{"compound": "CSe2 (carbon diselenide)", "space_group": "#136", "system": "initialized in the P41212 phase", "method": "r2SCAN", "remark": "doubtful: it includes the strain energy of another functional's geometry", "formation energy from the elements [eV/atom]": 0.64}
{"compound": "KBrI6", "space_group": "#12", "method": "B1WC", "calculated min. direct gap [eV]": 2.173}
{"compound": "cadmium titanium oxide Cd2TiO4", "space_group": "#95", "method": "r2SCAN", "hole eff. mass (directional harmonic avg.) [mₑ]": 1.333}
{"compound": "Pd2TeSeO6", "space_group": "#8", "system": "under uniaxial strain of +2% in the [010] direction", "method": "QSGW", "calculated band gap E_g [eV]": 3.42}
{"compound": "C7H6P2", "space_group": "#4", "method": "MS0", "electron band mass [mₑ]": 2.68}
{"compound": "LiCuSe", "space_group": "P63/mmc", "method": "HSE06", "calculated band gap E_g [eV]": 1.68}
{"compound": "Ta2PdS6", "space_group": "C2/m", "system": "+2% biaxial strain in the (100) plane", "method": "HSE06+D3(BJ)", "calculated band gap E_g [eV]": 0.42, "experimental value": "Ta2PdS6 (C2/m): band gap = 0.82 eV (nanostructure, 3 layers)"}
{"compound": "C2As2O6S2", "space_group": "#15", "system": "at p = 6 GPa", "method": "mBEEF", "calculated band gap E_g [eV]": 2.14}
{"compound": "MnPtCo3Ni3", "space_group": "Amm2", "system": "+1.5% biaxial strain in the (010) plane", "method": "r2SCAN", "density of states within about 0.2 eV of the Fermi energy [states/eV per atom]": 0.705, "spin polarisation near the Fermi level [%]": -56.65, "highest spin magnetic moment among all atomic sites [Bohr magnetons]": 3.551}
{"compound": "iron cobalt nickel boride FeCoNi6B4", "space_group": "#38", "system": "at p = 4 GPa", "method": "PBEsol", "density of states within about 0.4 eV of the Fermi energy [states/eV per atom]": 0.766, "spin polarisation near the Fermi level [%]": -15.53, "highest spin magnetic moment among all atomic sites [Bohr magnetons]": 1.583}
{"compound": "V-Mo-Ni compound VMoNi8", "space_group": "#83", "system": "under uniaxial strain of +0.8% in the [100] direction", "method": "vdW-DF-C09", "density of states within about 0.2 eV of the Fermi energy [states/eV per atom]": 1.178}
{"compound": "Mo-Os compound MoOs3", "space_group": "#59", "system": "-0.75% equibiaxial strain in (100)", "method": "r2SCAN+SOC", "density of states within about 0.2 eV of the Fermi energy [states/eV per atom]": 0.765, "total energy per atom referenced to zero strain [meV atom⁻¹]": 3.908, "avg. in-plane stress (+ = tension) [GPa]": -5.957}
{"compound": "SnPtS4", "space_group": "C2/m", "method": "HSE06", "calculated band gap E_g [eV]": 1.93}
{"compound": "barium scandium oxide Ba2Sc2O5", "space_group": "#12", "method": "MACE-MPA-0 (machine-learned potential)", "remark": "without LO-TO splitting", "highest optical phonon frequency at Γ [cm^-1]": 580}
{"compound": "Am2O2BrCl", "space_group": "#99", "system": "+1% equibiaxial strain in (100)", "method": "PBEsol", "atomic volume [Å³/atom]": 18.5}
{"compound": "Mn2Rh3Ge", "space_group": "P-3m1", "system": "at 6 GPa", "method": "r2SCAN", "lattice parameter a [Å]": 4.227, "unit cell dimension c [Å]": 5.196, "density [g/cm^3]": 10.14, "average nearest-neighbor distance [Å]": 2.581}
{"compound": "MgTi2O4", "space_group": "Fd-3m", "system": "-2.4% uniaxial strain along [111]", "method": "GFN1-xTB (tight binding)", "density of states within about 0.4 eV of the Fermi energy [states/eV per atom]": 1.084, "total energy per atom referenced to zero strain [meV atom⁻¹]": 2.441, "uniaxial normal stress (compression negative) [GPa]": -3.733}
{"compound": "RbGaAsH", "space_group": "#186", "method": "PBEsol", "atomic volume [Å³/atom]": 22.8}
{"compound": "La-Au-Li compound LaAu2Li2", "space_group": "#139", "system": "+1.6% equibiaxial strain in (001)", "method": "PBEsol", "density of states within about 0.2 eV of the Fermi energy [states/eV per atom]": 0.480, "total energy per atom referenced to zero strain [meV atom⁻¹]": 2.859, "avg. in-plane stress (+ = tension) [GPa]": 1.405}
{"compound": "C10H9N3", "space_group": "#2", "system": "at p = 0.5 GPa", "method": "PET-OMAD-S+D3(BJ) (machine-learned potential)", "atomic volume [Å³/atom]": 9.0, "experimental value": "C10H9N3 (P-1) at ambient pressure: volume = 10.40 Å³/atom (200 K, diffraction)"}
{"compound": "platinum palladium silicide PtPdSi4", "space_group": "#166", "method": "PET-OMat-S (machine-learned potential)", "lowest q = 0 optical phonon frequency ν_opt (minus sign if imaginary) [cm^-1]": 46.37}
{"compound": "Fe-Al-Zn compound Fe9Al2Zn", "space_group": "#164", "method": "PBEsol", "formation energy from the elements [eV/atom]": -0.10}
{"compound": "LiH3N3C3O3Cl", "space_group": "#160", "method": "HSE06", "calculated min. direct gap [eV]": 6.445}
{"compound": "MgCuSn2Sb4", "space_group": "I-4", "method": "PET-OMAD-S (machine-learned potential)", "G_Hill [GPa]": 10.51, "aggregate Young's modulus Y (VRH) [GPa]": 29.19, "elastic modulus C11 [GPa]": 51.67, "elastic modulus C12 [GPa]": 41.03, "elastic modulus C13 [GPa]": 38.85, "elastic modulus C33 [GPa]": 52.36}